Ru2HfGe [Fm-3m] / PBE / enthalpy of formation -0.61 eV/atom
Al2ZnPd2 [No. 164] / r2SCAN / enthalpy of formation -0.67 eV/atom
YRu2Be2 [I4/mmm], no spin / r2SCAN / volume per atom 14.8 Å³/atom
lithium thiophosphate (Li3PS4) [No. 215] / HSE06 / volume per atom 26.9 Å³/atom
CeNiAl [P-62m], compare: mixture / LDA / DFT-LDA atomic volume 17.29 Å³/atom / energy of formation ΔEf (DFT-LDA) -0.519 eV/atom
cesium hexafluoroniobate (CsNbF6) [No. 216] / HSE06 / magnetic moment 0.00 μ_B/atom
BaTlCl5 [No. 15] / r2SCAN+rVV10 / volume per atom 27.1 Å³/atom
Co2CrS6 [Pnnm] / PBE / ρ 4.66 g cm⁻³ / ΔE vs. competing phases 45 meV/atom / E_coh 4.05 eV/atom / density of states at the Fermi level 0.31 per eV per atom
MoNiO3 [No. 161] / r2SCAN+U / magnetic moment 0.00 μ_B/atom
Nb2SeI6 [P-1] / r2SCAN+rVV10 / enthalpy of formation -0.63 eV/atom
thallium chloride (TlCl) [No. 221] / r2SCANh / volume per atom 28.3 Å³/atom; vs measured: volume = 29.68 Å³/atom (diffraction)
BeBaSiO4 [No. 8] / r2SCAN / electronic dielectric permittivity εel (r2SCAN meta-GGA) 2.82
Ta2BaRb2O7 [No. 139] / r2SCAN / magnetic moment 0.00 μ_B/atom
CoNi5Ir [Cmcm] / r2SCAN / ρ 11.52 g cm⁻³ / ΔE vs. competing phases 41 meV/atom / E_coh 4.99 eV/atom / density of states at the Fermi level 1.07 per eV per atom
CoCu2Cl6 [No. 58] / r2SCAN+rVV10 / ρ 3.61 g cm⁻³ / ΔE vs. competing phases 35 meV/atom / E_coh 3.21 eV/atom
GaAlGe2Te2 [R3m] / r2SCAN / electronic dielectric permittivity εel (r2SCAN meta-GGA) 9.23
LiTaPt2 [C2/m] / r2SCAN / volume per atom 15.1 Å³/atom
LuTaO4 [P2/c] / r2SCAN / volume per atom 14.2 Å³/atom; vs measured: volume = 11.92 Å³/atom (diffraction)
LiKF2 [No. 15] / HSE06 / enthalpy of formation -2.88 eV/atom
Ni5O6 [Cm] / r2SCAN+U / enthalpy of formation -0.97 eV/atom
U4BC3 [No. 12] / r2SCAN / ρ 14.51 g cm⁻³ / ΔE vs. competing phases 4 meV/atom / E_coh 6.72 eV/atom / density of states at the Fermi level 0.76 per eV per atom
Fe3ZrN4 [Pm-3m] / r2SCAN / largest atomic magnetic moment 3.57 μ_B / magnetization 0.00 T / modulus of the electron spin polarization P(EF) 0.0 % / energy by which FM order is favored over the best competing order -81 meV per magnetic atom
Co4Fe7Si5 [No. 38] / PBE / enthalpy of formation -0.39 eV/atom
PbICl [Amm2] / r2SCAN+rVV10 / volume per atom 29.7 Å³/atom